DFT results

- GdNb₂Al₄ (space group I4/mmm): PBEsol+U DOS within ~0.2 eV of E_F 0.635 states/eV per atom, degree of spin polarisation around E_F -16.43 %, maximum local spin moment 6.960 Bohr magnetons
- Ni₅Cu (space group P6̄m2), -0.75% biaxial strain in the (0001) plane: r2SCAN DOS within ~0.2 eV of E_F 1.225 states/eV per atom, degree of spin polarisation around E_F -76.14 %, maximum local spin moment 0.769 Bohr magnetons, orbital magnetic moment of the most magnetic element 0.052 Bohr magnetons, E(ε) − E(0) 1.753 meV per atom, average in-plane stress (σ_xx + σ_yy)/2 (tensile > 0) -3.345 GPa
- FeIr₃ (space group Pm3̄m), on the lattice of UIr3: LDA DOS within ~0.2 eV of E_F 1.280 states/eV per atom, Fermi-surface average of v_F 2.856 10⁵ m/s, degree of spin polarisation around E_F 30.51 %, arithmetic mean of the Voigt and Reuss shear moduli 96.23 GPa, VRH Young's modulus 229.5 GPa, elastic modulus C11 228.8 GPa
- SrAg₄Sb₄ (space group I4/m): HSE06 DOS within ~0.2 eV of E_F 0.209 states/eV per atom
- Zr4FeIr3 (space group I4/mmm): optB88-vdW DOS within ~0.2 eV of E_F 0.741 states/eV per atom, degree of spin polarisation around E_F 17.52 %, maximum local spin moment 1.629 Bohr magnetons
- MnRh₂Cu₆ (space group C2/m): r2SCAN DOS within ~0.2 eV of E_F 0.483 states/eV per atom, degree of spin polarisation around E_F 7.13 %, maximum local spin moment 3.819 Bohr magnetons
- Ag6CdAl (space group P4/mmm): HSE06 (remark: doubtful: the cells may differ in a second way, such as a distortion that only some of them made, so their differences needn't come from the stated change) DOS within ~0.2 eV of E_F 0.265 states/eV per atom
- USb (space group Fm-3m): PBEsol DOS within ~0.2 eV of E_F 3.700 states/eV per atom, Fermi-surface average of v_F 0.896 10⁵ m/s, degree of spin polarisation around E_F 86.12 %, elastic modulus C11 205.9 GPa, elastic modulus C12 16.19 GPa, elastic modulus C44 -8.29 GPa
- NbF4 (space group I4/mmm), +3% biaxial strain in the (001) plane, other dimensions held: HISS DOS within ~0.2 eV of E_F 0.305 states/eV per atom
- Ta₂WS₄Te₂ (space group P3m1): LDA DOS within ~0.2 eV of E_F 0.699 states/eV per atom
- Ti₂Ni₂Zn₃ (space group C2/m), on the lattice of Hf2Ni2Zn3: r2SCAN DOS within ~0.2 eV of E_F 0.638 states/eV per atom
- WIrO4 (space group Cmmm), +1% biaxial strain in the (100) plane, other dimensions held: PBEsol DOS within ~0.2 eV of E_F 0.283 states/eV per atom, E(ε) − E(0) 4.379 meV per atom, average in-plane stress (σ_xx + σ_yy)/2 (tensile > 0) 6.680 GPa
- IrPt₂CoAl₄ (space group Cmmm): PBEsol DOS within ~0.2 eV of E_F 0.291 states/eV per atom
- scandium antimonide (ScSb) (space group P6₃/mmc), started as NiAs type: HISS DOS within ~0.2 eV of E_F 0.113 states/eV per atom, arithmetic mean of the Voigt and Reuss shear moduli 46.41 GPa, VRH Young's modulus 115.0 GPa, E − E_rocksalt -11.33 meV per atom, polycrystalline Poisson's ratio ν (Hill average) 0.239, longitudinal wave velocity of the polycrystalline aggregate 5.026 km s⁻¹
- Ta2FeZn (space group P4/mmm): OFR2 DOS within ~0.2 eV of E_F 0.762 states/eV per atom, Fermi-surface average of v_F 3.176 10⁵ m/s
- NiRu (space group Pm3̄m): LDA DOS within ~0.2 eV of E_F 1.124 states/eV per atom, Fermi-surface average of v_F 4.231 10⁵ m/s
- MgMn₃SSe₃ (space group P3m1), on the lattice of MgZn3SSe3: WC DOS within ~0.2 eV of E_F 0.438 states/eV per atom, degree of spin polarisation around E_F -48.39 %, maximum local spin moment 4.133 Bohr magnetons
- Ta6NiAl (space group Pm-3): MS-PBEl DOS within ~0.2 eV of E_F 1.331 states/eV per atom
- La₅TiSe₄ (space group I4/m): PBEsol DOS within ~0.2 eV of E_F 0.893 states/eV per atom, degree of spin polarisation around E_F 13.21 %, maximum local spin moment 1.795 Bohr magnetons
- V₂MnSn₅Si (space group C2): r2SCAN DOS within ~0.2 eV of E_F 0.540 states/eV per atom, degree of spin polarisation around E_F 1.62 %, maximum local spin moment 3.638 Bohr magnetons
- Sc₂ZnSb₄ (space group P4̄m2): r2SCAN DOS within ~0.2 eV of E_F 0.309 states/eV per atom
- Re₃S₄Se₂ (space group P3m1): rev-vdW-DF2 DOS within ~0.2 eV of E_F 0.963 states/eV per atom
- tantalum disulfide (TaS₂) (space group R3̄m), +1.5% shear strain between [11-20] and [0001]: MN12-L DOS within ~0.2 eV of E_F 0.495 states/eV per atom, Fermi-surface average of v_F 5.357 10⁵ m/s
- Sc₃S₄ (space group C2/m): r2SCAN DOS within ~0.2 eV of E_F 0.298 states/eV per atom
- Co₄Ni₄N (space group I4/mmm), +2.4% uniaxial strain along [001]: HSE06 DOS within ~0.2 eV of E_F 0.340 states/eV per atom, degree of spin polarisation around E_F -44.77 %, maximum local spin moment 2.140 Bohr magnetons
- Y₂Sc₂O (space group P4/mmm), at 4 GPa: rev-vdW-DF2 DOS within ~0.2 eV of E_F 1.043 states/eV per atom
- β′-TiCu₄, +4.5% biaxial strain in the (001) plane: BLYP DOS within ~0.2 eV of E_F 0.472 states/eV per atom
- Ta2Nb3Ti2 (space group R-3m), on the lattice of Ta2W3Ti2: HISS DOS within ~0.2 eV of E_F 1.202 states/eV per atom
- Gd2NiAl4Si2 (space group I4/mmm): PBEsol+SOC DOS within ~0.2 eV of E_F 0.410 states/eV per atom, maximum local spin moment 6.754 Bohr magnetons, maximum magnitude of the site-projected orbital moment 0.062 Bohr magnetons
- Zr₂Cr₂CN₃ (space group Imm2): PBEsol DOS within ~0.2 eV of E_F 0.469 states/eV per atom, degree of spin polarisation around E_F -20.79 %, maximum local spin moment 0.542 Bohr magnetons
- L21 TaCo₂Al, +1% biaxial strain in the (001) plane, other dimensions held: PBEsol DOS within ~0.2 eV of E_F 0.395 states/eV per atom, Fermi-surface average of v_F 2.999 10⁵ m/s, maximum local spin moment 0.987 Bohr magnetons, E(ε) − E(0) 3.550 meV per atom, average in-plane stress (σ_xx + σ_yy)/2 (tensile > 0) 4.710 GPa [expt.: unstrained TaCo2Al (Fm-3m): ordered moment = 0.75 μB (for Co)]
- Mg₅PdIn₂ (space group I4/mmm), +0.5% biaxial strain in the (001) plane: optB88-vdW (remark: doubtful) DOS within ~0.2 eV of E_F 0.328 states/eV per atom